Simulation summary

lanthanum oxysulfate (C2/c, #15) by LAK => cell length a 14.503 Å, unit cell dimension b 4.315 Å, c 8.447 Å, β 107.05 ° [measured: a = 14.349, b = 4.285, c = 8.386 Å (powder, neutron and X-ray diffraction, on the paper's own axes)]
chalcopyrite AGS by r2SCANh => c33 80.5 GPa, c44 24.8 GPa, c66 33.2 GPa [measured: C33 = 75.8 GPa (tetragonal, single crystal, 298 K), C44 = 24.1 GPa (tetragonal, single crystal, 298 K), C66 = 31.4 GPa (average of published measurements)]
L10 iron platinum by BEEF-vdW => volume per atom 14 Å³/atom [measured: volume = 13.70 Å³/atom (diffraction)]
lithium hexafluorozirconate (P-31m, #162) by RPBE => computed VBM–CBM gap 6.7 eV